Computed values

PBE0@PBE gives a nanosheet of 2H β-GaSe (2L) a theoretical energy band gap of 2.9 eV. In the lab, GaSe (P63/mmc) shows an optical gap of 3.3 eV (nanostructure, 1 layer, cathodoluminescence).
r2SCANh predicts that hafnon (HfSiO4) has a theoretical energy band gap of 7.1 eV. As measured, HfSiO4 (amorphous) has a band gap of 6.0 eV.
DFT (PBEsol) gives Ta3Nb(010) in Cmmm, #65 (film thickness 7.1 Å) a theoretical energy band gap of 0.0 eV.
DFT (PBE) predicts that ilmenite LiNbO3(10-11) (film thickness 4.3 Å) has a theoretical energy band gap of 3.2 eV. When bulk LiNbO3 (R3c) is measured, the band gap is 4.0 eV (approximate value).
HSE06@PBE predicts that chalcopyrite LiInTe2(110) (film thickness 6.9 Å) has a theoretical energy band gap of 2.4 eV. In experiments on bulk LiInTe2 (chalcopyrite, I-42d), the band gap is 1.46 eV.
RPBE gives ZB GaAs a theoretical energy band gap of 0.3 eV. Measurements on it find a band gap of 1.43 eV (bulk).
DFT (PBE) gives Na3AuO in Pm-3m, #221 a theoretical energy band gap of 1.0 eV.
LDA (VWN)+U predicts that a nanosheet of CdCl2-type CoCl2 (1 monolayer) has a theoretical energy band gap of 2.8 eV. In experiments on CoCl2 (R-3m), the band gap is 3.9 eV (film, 1 layer, scanning tunnelling spectroscopy at low temperature).
BLYP predicts that Zr3WRu2Si3 in Amm2, #38 has a theoretical energy band gap of 0.0 eV.
HSE06@PBE gives anatase HfO2 in I41/amd a theoretical energy band gap of 6.3 eV. In the lab, HfO2 (phase not stated) shows a band gap of 5.68 eV (approximate value).
HSE06@PBE predicts that MgGeN2(11-20) in P3m1, #156 (film thickness 6.5 Å) has a theoretical energy band gap of 2.1 eV. As measured, MgGeN2 (Pna21) has a band gap of 4.28 eV (film, optical transmittance).
HSE06@PBE gives GaAlAs2(010) in Cm, #8 (film thickness 4.0 Å) a theoretical energy band gap of 2.4 eV.
PBE0@PBE gives AlInGa2P3As in Pm, #6 a theoretical energy band gap of 2.4 eV.
WC gives the (0001) surface of Sc3Cd in P63/mmc (15.6 Å film) a theoretical energy band gap of 0.0 eV.
WC predicts that MgCd4S4Te in I-4m2, #119 has a theoretical energy band gap of 0.6 eV.
HSE06@PBE predicts that a nanosheet of WSTe in P6_3mc, #186 (2L) has a theoretical energy band gap of 0.6 eV.